We ran r2SCAN+D3(BJ) on SnSSe in P-3m1 (-2.4% biaxial strain in the (0001) plane) and found that its calculated direct band gap is 1.565 eV.

We ran LDA on a two-dimensional crystal of ZrS2 (+4.8% in-plane uniaxial strain perpendicular to the shortest lattice vector, other dimensions fixed) and found that its calculated direct band gap is 1.248 eV.

When CdMgSSe in P3m1 (+3.6% [11-20] uniaxial strain) is calculated with GW (G0W0 from PBEsol), the calculated direct band gap is 2.684 eV.

When Al2O3 in R-3 is calculated with HSEsol, the calculated direct band gap is 7.709 eV. In experiments on Al2O3 (sapphire, R-3c), the band gap is 9.0 eV.

We ran LDA on SnGe3Te4 in Cm and found that its calculated direct band gap is 0.353 eV.

When cubic CsPbCl3 in Pm-3m (+0.8% biaxial strain in the (001) plane) is calculated with WC, the calculated direct band gap is 1.996 eV.

When Sn2PbBaO6 in P4/mmm is calculated with PBEsol+U, the calculated direct band gap is 1.467 eV.

When SnWO5 in Cc (at 4 GPa) is calculated with MS2, the calculated direct band gap is 1.649 eV.

We ran HSE06@PBE on GeSi4C5 in I-4 and found that its calculated direct band gap is 3.003 eV.

When a sheet of GeSb2Te4 is calculated with HSE06@PBE, the calculated direct band gap is 0.865 eV.

When a two-dimensional crystal of Ga5InTe6 (-1.2% in-plane biaxial strain) is calculated with PBE0@PBE, the calculated direct band gap is 2.711 eV.

When InAlCdO4 in R3m (on the lattice of InAlZnO4) is calculated with SCAN, the calculated direct band gap is 1.956 eV.

When ZrHfS4 in P-3m1 is calculated with GW (G0W0 from LDA), the calculated direct band gap is 2.461 eV.

When HfZr2TiO8 in P2/m is calculated with PBEsol, the calculated direct band gap is 2.456 eV.

We ran PBEsol on Ga2InSc3N6 in P3m1 (under biaxial strain of -3.6% in the (0001) plane) and found that its calculated direct band gap is 1.220 eV.

We ran LDA on trigonal Se and found that its calculated direct band gap is 0.933 eV. Experiment gives it a smallest direct gap of 1.95 eV (at an unstated temperature).